Computed values

the chromium ruthenium niobium nitride CrRu4NbN6 (P-3m1, no. 164) was studied in GGA-PBEsol, where its volume equals 9 Å³/atom.
AlB3Ga2N6 (R3, no. 146) (under an applied pressure of 6 GPa) was studied in rev-vdW-DF2, where its volume equals 10 Å³/atom.
Within LDA, B2CSiZn (Pmn21, no. 31) (under an applied pressure of 1.5 GPa) (remark: doubtful: it relaxed to a cell whose proportions differ from the given one's by over 8%) is found to have a volume of 12 Å³/atom.
Within MACE-MPA-0 (machine-learned potential), TiVO3 (R-3) (remark: not the ground state) is found to have a volume of 11 Å³/atom.
Within PBE+D3(BJ), AlB3P4 (Imm2, no. 44) is found to have a volume of 17 Å³/atom.
C2HfN3Zr4 (Cm, no. 8) ((001) biaxial strain, ε = -1.6%) was studied in PET-MAD-S 1.6 (machine-learned potential), where its volume equals 12 Å³/atom.
Within PET-OMAD-S (machine-learned potential), ordered HgSe0.5Te0.5 (R3m, no. 160) is found to have a volume of 32 Å³/atom.
In experiments on Ti (Im-3m), the volume is 17.68 Å³/atom (298 K, diffraction). Ti (Im-3m, no. 229) was studied in revTPSS, where its volume equals 17 Å³/atom.